First-principles data

Within DFT-PBEsol, umangite (Cu₃Se₂) (+1.5% biaxial strain in the (001) plane) is found to have a cell volume per atom of 17.0 Å³ per atom. Measurements on unstrained Cu3Se2 (P-421m) find a volume of 17.56 Å³/atom (diffraction).
CoFeB₂ (No. 119) (-2.25% biaxial strain in the (001) plane) was studied in MACE-MPA-0 (machine-learned potential), where its ΔE vs. the undeformed cell equals 10.86 meV atom⁻¹ and its direction-averaged in-plane stress σip (positive for tension) equals -10.23 GPa.
Within DFT-PBEsol, Ba2YInSe5 (Cmc21) (+1% biaxial strain in the (001) plane) is found to have an electron band mass of 0.20 mₑ.
Within DFT-PBE, AlInO₃ (No. 146) is found to have a cell volume per atom of 11.7 Å³ per atom.